{"compound": "Zn4Hg4SeSTe6", "space_group": "Cm", "method": "GGA-PBEsol", "atomic volume [Å³/atom]": 29}
{"compound": "Co4 Ge4 Nb3", "space_group": "Immm", "method": "r²SCAN", "atomic volume [Å³/atom]": 14}
{"compound": "V (vanadium metal)", "space_group": "Pm-3n", "method": "r2SCAN+D3(BJ)-ATM", "atomic volume [Å³/atom]": 13, "experimental value": "V (Im-3m): volume = 13.88 Å³/atom (diffraction)"}
{"compound": "Pb3 Se5 Sn2", "space_group": "R-3m", "method": "r²SCAN", "atomic volume [Å³/atom]": 29}